Computed values

Formula; Symmetry; Case; Functional; Result; measured
Ge₂Si; I-4m2; -; PET-MAD-S 1.6 (machine-learned potential); lowest optical phonon at the zone centre (negative if imaginary) 85.47 cm⁻¹; -
Cu2HgSnSe4; I-4; -; SevenNet-l3i5 (machine-learned potential); lowest optical phonon at the zone centre (negative if imaginary) 40.48 cm⁻¹; -
cubic perovskite MoBaO₃; Pm-3m; at 20 GPa; PET-MAD-S 1.6 (machine-learned potential); lowest optical phonon at the zone centre (negative if imaginary) 177.1 cm⁻¹; -
Ga₂MgGeN₄; I-4; ε_biax = +1.5% in the (001) plane, all other strains zero; GGA-PBEsol; lowest optical phonon at the zone centre (negative if imaginary) 198.7 cm⁻¹; -
Mo₂WVSi₈; I-4m2; -; PET-OMAD-S (machine-learned potential); lowest optical phonon at the zone centre (negative if imaginary) 162.8 cm⁻¹; -
rock-salt SrTe; Fm-3m; +0.8% biaxial strain in the (001) plane; GGA-PBE; lowest optical phonon at the zone centre (negative if imaginary) 101.7 cm⁻¹; -
rock-salt TiC; Fm-3m; +2% uniaxial strain along [001]; GFN1-xTB (tight binding); lowest optical phonon at the zone centre (negative if imaginary) 322.2 cm⁻¹; -
GeS; R3m; ε_biax = -3% in the (0001) plane, all other strains zero; DFT-LDA; lowest optical phonon at the zone centre (negative if imaginary) 109.5 cm⁻¹; -
BiScSe₂Te; R3m; -; PET-OMat-S+D3(BJ) (machine-learned potential); lowest optical phonon at the zone centre (negative if imaginary) 45.44 cm⁻¹; -
NiMgO₂; P3m1; -; SevenNet-0 (machine-learned potential); lowest optical phonon at the zone centre (negative if imaginary) 78.63 cm⁻¹; -
Cd₅Mg₃S₇Se; P3m1; -; MACE-MPA-0 (machine-learned potential); lowest optical phonon at the zone centre (negative if imaginary) 20.14 cm⁻¹; -
B₆AlP₇; R3m; -; PET-MAD-S 1.6 (machine-learned potential); lowest optical phonon at the zone centre (negative if imaginary) 87.25 cm⁻¹; -
KSbO₂; R-3m; -; MACE-MPA-0 (machine-learned potential); lowest optical phonon at the zone centre (negative if imaginary) -173.5 cm⁻¹; -
CdSiBi₂; P3m1; -; PET-MAD-S 1.6 (machine-learned potential); lowest optical phonon at the zone centre (negative if imaginary) 28.92 cm⁻¹; -
LaAl2Ge2; P-3m1; -; PET-MAD-S 1.6 (machine-learned potential); lowest optical phonon at the zone centre (negative if imaginary) 94.27 cm⁻¹; -
Pb2ScNbO6; P4/mmm; -; SevenNet-0+D3(BJ) (machine-learned potential); lowest optical phonon at the zone centre (negative if imaginary) -192.9 cm⁻¹; -
AlInPAs; P3m1; biaxially strained by -2.4% in the (0001) plane; revPBE+D3(BJ); lowest optical phonon at the zone centre (negative if imaginary) 58.71 cm⁻¹; -
InSe; -; freestanding sheet; r²SCAN; lowest optical phonon at the zone centre (negative if imaginary) 39.72 cm⁻¹; -
alpha-cristobalite SiO₂; P4₁2₁2; -; GGA-PBEsol; "lowest optical phonon at the zone centre (negative if imaginary) 45.18 cm⁻¹; mean electronic relative permittivity 2.254; long-wavelength refractive index (mean over directions) 1.501; birefringence (extraordinary less ordinary index) -0.004"; electronic permittivity 2.202 (along c), refractive index 1.486 (low cristobalite, at 589 nm, mean refractive index over directions), size of the birefringence 0.003 (β-cristobalite (low), at 589 nm)
beta-Si₃N₄; -; at 16 GPa; GGA-PBE; lowest optical phonon at the zone centre (negative if imaginary) 161.4 cm⁻¹; -
In₃ScO₆; Cm; -; MACE-MPA-0 (machine-learned potential); lowest optical phonon at the zone centre (negative if imaginary) 36.78 cm⁻¹; -
AuScZn2; Fm-3m; on the lattice of AuAgZn2; revPBE; lowest optical phonon at the zone centre (negative if imaginary) 143.3 cm⁻¹; -
GaSe; -; freestanding sheet, +2.25% in-plane biaxial strain; vdW-DF2; lowest optical phonon at the zone centre (negative if imaginary) 50.04 cm⁻¹; -
NbC; P-6m2; on the lattice of NbN; GGA-PBE; lowest optical phonon at the zone centre (negative if imaginary) 523.1 cm⁻¹; -
trigonal Bi₂Mg₃; -; -; PET-OMAD-S (machine-learned potential); lowest optical phonon at the zone centre (negative if imaginary) 54.91 cm⁻¹; -
W3MoO12; P4/mmm; -; PET-OMat-S (machine-learned potential); lowest optical phonon at the zone centre (negative if imaginary) -308.5 cm⁻¹; -
Cd2ZnSSe2; I-4m2; -; MACE-MPA-0 (machine-learned potential); lowest optical phonon at the zone centre (negative if imaginary) 46.29 cm⁻¹; -
Ir₂Mn₅Zn; Amm2; -; MACE-MPA-0 (machine-learned potential); lowest optical phonon at the zone centre (negative if imaginary) 70.25 cm⁻¹; -
HgSn₂SeTe₂; P3m1; -; PET-OMat-S (machine-learned potential); lowest optical phonon at the zone centre (negative if imaginary) 34.94 cm⁻¹; -
zinc blende AlP; F-43m; shear strain of +2.25% between the [110] and [001] directions; GGA-PBE; lowest optical phonon at the zone centre (negative if imaginary) 430.1 cm⁻¹; -
AlB2-type HfB2; P6/mmm; -; GGA-PBE; lowest optical phonon at the zone centre (negative if imaginary) 437.9 cm⁻¹; -
Nb₂MgO₆; P-42₁m; -; SevenNet-0 (machine-learned potential); lowest optical phonon at the zone centre (negative if imaginary) -103.8 cm⁻¹; -